DFT results

We ran r²SCAN+rVV10 on ScSb3S6 (Pnma) and found that its D_calc is 4.23 g/cm^3, its energy relative to competing phases is 12 meV/atom and its crystal binding energy relative to isolated atoms is 3.89 eV atom⁻¹. Experimentally, YAs (Fm-3m) has a formation enthalpy of -324 kJ/mol (298 K, thermochemical tables). We ran PBEsol on rock-salt YAs (Fm-3m) and found that its ΔH_f is -1.59 eV atom⁻¹. When Al2Hf3N5 (R3m) is calculated with r2SCAN, the ΔH_f is -1.67 eV atom⁻¹. When Ta6GeBi (P4/nmm) is calculated with r2SCAN, the net magnetization is 0.00 μB/atom. When Hf3W6Si10O35 (C2) is calculated with r²SCAN+U, the incompressibility is 162 GPa. We ran r2SCAN on MgSc2O4 (Fd-3m) and found that its incompressibility is 156 GPa. We ran r2SCAN on Sc2Cr3O6(O2)3 (P1) and found that its volume per atom is 10.3 A^3/atom. When Cs3TlI4 (R-3m) is calculated with r2SCAN, the incompressibility is 11 GPa. When CaTi2O4 (Cmcm) is calculated with r²SCAN+U, the ΔH_f is -3.28 eV atom⁻¹. We ran r²SCAN+rVV10 on Sn2RuSe6 (C2/m) (no spin) and found that its volume per atom is 24.1 A^3/atom. When Ba2SbI (R-3m) is calculated with HSEsol, the net magnetization is 0.00 μB/atom. We ran r2SCAN on Co2NiB (Pnma) and found that its incompressibility is 234 GPa. When BiSnTe (P-3m1) is calculated with r²SCAN+rVV10, the elastic shear modulus is 18 GPa and the Young's modulus (Y) is 44 GPa. We ran r2SCAN on Ba2SiSb6 (C2/m) and found that its volume per atom is 35.5 A^3/atom. We ran r²SCAN, by a search for non-collinear orders on MgV3O9 (C2/c) and found that its M_tot (noncollinear) is 1.00 μB per formula unit. Experimentally, HfN (Fm-3m) has a formation enthalpy of -373.6 kJ/mol (298 K, Kubaschewski thermochemical tables). When HfN (R-3m) is calculated with r2SCAN, the ΔH_f is -1.88 eV atom⁻¹.